Computed values

When Cu$_2$NCl (No. 156) is calculated with MS2, the magnetic moment is 0.2 μB/atom.
When CdZnTe2 (R3m) (-1.5% biaxial strain in the (0001) plane) is calculated with DFT (PBEsol), the calculated band gap is 0.7 eV.
We ran revPBE on cubic perovskite lead metastannate (external pressure of 5 GPa) and found that its calculated band gap is 1.9 eV. When PbSnO3 (Fd-3m) at ambient pressure is measured, the band gap is 2.8 eV (powder, UV-vis diffuse reflectance).
When Mo$_2$Co (No. 225) (external pressure of 4 GPa) is calculated with r2SCAN meta-GGA, the density of states within about 0.2 eV of the Fermi level is 1.191 states/eV per atom.